With HSE06+D3(BJ), we obtain for VMoSSe3 (P3m1) a volume per atom of 18.2 Å^3/atom. When unstrained Mg3BN3 (P63/mmc) is measured, the volume is 12.46 Å³/atom (diffraction). With r²SCANh, we obtain for low-pressure magnesium boron nitride ((0001) plane strained biaxially by -0.75%) a volume per atom of 12.2 Å^3/atom. Calculations on PbHg<sub>5</sub>Se<sub>2</sub>Te<sub>4</sub> (Cm, monoclinic) (at p = 2 GPa) with PET-OMat-S+D3(BJ) (machine-learned potential) yield a volume per atom of 32.7 Å^3/atom. With PET-OMat-S (machine-learned potential), we obtain for D022 niobium trialuminide (I4/mmm, tetragonal) (uniaxial [100] strain of -0.5%) a volume per atom of 16.0 Å^3/atom. With PET-OMat-S+D3(BJ) (machine-learned potential), we obtain for KLi<sub>2</sub>LaP<sub>2</sub> (P-3m1, trigonal) a volume per atom of 21.8 Å^3/atom. Calculations on CrRh<sub>2</sub> (P6<sub>3</sub>/mmc, hexagonal) with SG4 yield a volume per atom of 12.8 Å^3/atom. Calculations on In<sub>2</sub>Ni<sub>2</sub>BiSb (P-4m2, tetragonal) with DFT (r2SCAN) yield a volume per atom of 20.9 Å^3/atom. With DFT (PBEsol), we obtain for Mg5ZnO6 (R32) (+0.5% biaxial strain in the (0001) plane) a volume per atom of 11.2 Å^3/atom. Calculations on SrPdH<sub>2</sub> (R-3m, rhombohedral) with DFT (r2SCAN) yield a volume per atom of 17.3 Å^3/atom. Calculations on La<sub>4</sub>PdAg<sub>3</sub> (P4/mmm, tetragonal) with DFT (PBEsol) yield a volume per atom of 25.7 Å^3/atom. Calculations on CaSc<sub>2</sub>Se<sub>4</sub> (I422, tetragonal) with optB88-vdW yield a volume per atom of 26.7 Å^3/atom. With BEEF-vdW, we obtain for MoAu<sub>4</sub> (R-3m, rhombohedral) a volume per atom of 17.9 Å^3/atom.